Computed values

* Al2PAs [P3m1], (11-20) surface, 11.8 Å film: PBEsol calculated band gap 1.53 eV
* Th3B2C3 [P2/m]: r2SCAN (remark: doubtful: it includes the strain energy of another functional's geometry) formation energy -0.57 eV per atom
* WMoTe4 [Pmn21], sheet, 4 layers: PBE+D3(BJ) mean distance to the nearest neighbour 2.741 Å, height between the outermost atoms 24.52 Å, mean spacing of the layers 6.791 Å
* Sn2S3Se [Imm2], N_{S} center (site 3 of 3), 1/12 substitution: HSE06@PBE calculated widest gap near the Fermi level 1.352 eV, calculated gap between filled and empty levels 1.352 eV, net spin moment of the cell 1 μB, largest spin moment on one atom 0.282 μB
* PtPdSi [I-4m2]: LDA (remark: doubtful: it includes the strain energy of another functional's geometry) formation energy -0.70 eV per atom
* WSiC2 [R3m], Sb_{Si} center, 1/7 substitution: PBEsol lattice constant a 3.110 Å, lattice constant c 17.00 Å, mean distance from the doped site to its 4 nearest neighbours 2.132 Å, change in volume per atom 2.847 %
* Ba2GeSi, thin (010)-oriented layer, film thickness ~8 Å, plane indexed on the ordered lattice, Pb replacing the outermost Si atoms: PBE calculated band gap 0.00 eV
* InGaSe2 [P63mc]: PBE+D3(BJ) lowest optical phonon at the zone centre (negative if imaginary) 18.91 cm⁻¹
* NiAs-type CrTe (10-10) surface [P63/mmc], 10.7 Å thick film: PBE surface energy 0.42 J/m²
* D03 Fe3Si, Va_{Fe}^{×} center (next to 8 Fe), Fe-rich case, periodic cell with 32 atoms: LDA (remark: doubtful) formation energy 1.67 eV
* MnS (001) surface [Fm-3m], 12.4 Å thick film: LDA (remark: not the ground state) magnetic moment 1.89 μB per atom
* D019 Ti3In [P63/mmc], (0001) surface, 7.1 Å film: PBEsol mean distance to the nearest neighbour 2.849 Å, distance between the film's outermost nuclei 5.033 Å, shortest distance between two atoms 2.831 Å
* L12 Pt3Pb [Pm-3m], Sb_{Pb} center, 1/8 substitution: r2SCAN density of states within about 0.4 eV of the Fermi level 0.327 states/eV per atom
* W2SeTe3, isolated sheet: WC (remark: doubtful: the gap is so narrow that the bands may be crossed or inverted) calculated band gap 0.04 eV
* CuAu-ordered Ga2AsSb [P-4m2], neutral Ga vacancy, 32-atom cell, from the pure elements: PBE formation energy 2.26 eV
* ZnSe (110) surface, 8.0 Å thick film: PBE electron affinity 3.89 eV; vs measured: electron affinity 4.12 eV ((110) face, photoemission ionisation energy minus band gap)